{"compound": "Sn5Ge7", "space_group": "P3, no. 143", "method": "PET-OMAD-S (machine-learned potential)", "formation energy per atom [eV/atom]": 0.05}
{"compound": "TaNbW2", "space_group": "P2/m, no. 10", "method": "PET-MAD-S 1.6 (machine-learned potential)", "volume [A^3/atom]": 16.9}
{"compound": "Ag3AsSe3", "space_group": "R3c, no. 161", "system": "+2.25% equibiaxial strain in (0001)", "method": "PBE0", "theoretical bandgap [eV]": 1.91}
{"compound": "Ca2NI", "space_group": "R-3m, no. 166", "system": "-2% uniaxial deformation along [11-20]", "method": "PBEsol", "strain averaged over the two transverse directions [%]": 0.458}
{"compound": "Sn2SSe3", "space_group": "P-3m1, no. 164", "system": "+2% uniaxial deformation along [1-100], cell otherwise fixed", "method": "MACE-MPA-0+D3(BJ) (machine-learned potential)", "strain energy [meV atom⁻¹]": 2.917, "applied uniaxial stress (σ > 0 for tension) [GPa]": 1.839}
{"compound": "In2GeSiO7", "space_group": "Cm, no. 8", "method": "PBEsol", "remark": "doubtful", "reciprocal of the direction-averaged inverse hole effective mass [m_e]": 2.181}
{"compound": "ScInN2", "space_group": "C2/m", "system": "+2% biaxial strain in the (001) plane", "method": "PBEsol", "volume [A^3/atom]": 12.2}
{"compound": "CuIn3", "space_group": "C2/m, no. 12", "method": "PBEsol", "shortest interatomic distance involving Cu [Å]": 2.674}
{"compound": "TiSnS3Se", "space_group": "P3m1, no. 156", "system": "-1.5% equibiaxial strain in (0001)", "method": "PBE+D3(BJ)", "strain energy [meV atom⁻¹]": 5.324, "mean in-plane stress (negative in compression) [GPa]": -2.505}
{"compound": "Ca2RuTaO6", "space_group": "P4/mmm, no. 123", "method": "MACE-MPA-0 (machine-learned potential)", "volume [A^3/atom]": 12.8}
{"compound": "stannite Cu2ZnGeSe4", "system": "+1.5% equibiaxial strain in (001)", "measured": "unstrained Cu2ZnGeSe4 (I-42m): volume 21.73 Å³/atom (diffraction)", "method": "PET-OMAD-S (machine-learned potential)", "volume [A^3/atom]": 21.6}
{"compound": "Al5PAs4", "space_group": "I-4, no. 82", "system": "-4.5% equibiaxial strain in (001)", "method": "PET-OMat-S+D3(BJ) (machine-learned potential)", "strain energy [meV atom⁻¹]": 34.11, "mean in-plane stress (negative in compression) [GPa]": -5.791}